First-principles data

B2 ZnY (Pm-3m) by WC -> volume 21.9 Å³ per atom; vs experimental value: volume = 22.90 Å³/atom (diffraction)
alpha-quartz GeO2 (P3121), -1.2% biaxial strain in the (0001) plane by LDA -> volume 12.7 Å³ per atom; vs experimental value: unstrained GeO2 (P3221): volume = 13.53 Å³/atom (diffraction)